Calculations on zincblende indium antimonide (F-43m) (+2.4% strain applied along the [110] axis) with GAM yield a volume of 39.0 A^3/atom. Experimentally, unstrained InSb (F-43m) has a volume of 33.85 Å³/atom (diffraction).